vdW-DF3-opt1 run on WOCl4 (tungsten(VI) oxytetrachloride) [I4] finished: calculated electronic band gap = 1.82 eV
HSE run on SnSi5C2 [Pmm2] finished: calculated electronic band gap = 0.00 eV
HSE run on CdAs2 (cadmium diarsenide) [I4122], -0.8% biaxial strain in the (100) plane finished: calculated electronic band gap = 0.95 eV; vs expt.: unstrained CdAs2 (tetragonal, I4122): band gap 1.0 eV
r²SCAN run on Mg2PN3 [Cmc21], -2.4% biaxial strain in the (100) plane finished: calculated electronic band gap = 4.55 eV; vs expt.: unstrained Mg2PN3 (Cmc21): optical gap 5.0 eV (at an unstated temperature, by diffuse reflectance spectroscopy)
vdW-DF-C09 run on CrPd2Zn6 [C2/m], on the lattice of CrPd2Au6 finished: calculated electronic band gap = 0.00 eV
r2SCAN+D3(BJ) run on Mg2Cu [P-3m1], on the lattice of Al2Cu finished: calculated electronic band gap = 0.00 eV; vs expt.: unstrained Mg2Cu (Fddd): band gap 0 eV (metallic, no gap)
HSE run on CrPt4PdP [P4/mmm] finished: calculated electronic band gap = 0.00 eV
MVS run on Ti5MoFe6 [Immm] (remark: doubtful) finished: calculated electronic band gap = 0.00 eV
HSE run on Mg4SSe2Te [C222], C222 order finished: calculated electronic band gap = 3.19 eV
rev-vdW-DF2 run on Li2TiBr6 [P-31m] finished: calculated electronic band gap = 1.39 eV
DFT-LDA run on MgAl2SnO6 [P-3m1] (remark: doubtful: the gap is so narrow that the bands may be crossed or inverted) finished: calculated electronic band gap = 0.05 eV
GGA-PBEsol run on Au3Cd [I4/mmm], +2% uniaxial strain along [110], other dimensions held finished: calculated electronic band gap = 0.00 eV